## AgAlS2 [R-3m]
WC results
volume per atom: 19.6 Å3/atom
lab value: AgAlS2 (P3m1): volume = 18.14 Å³/atom (diffraction)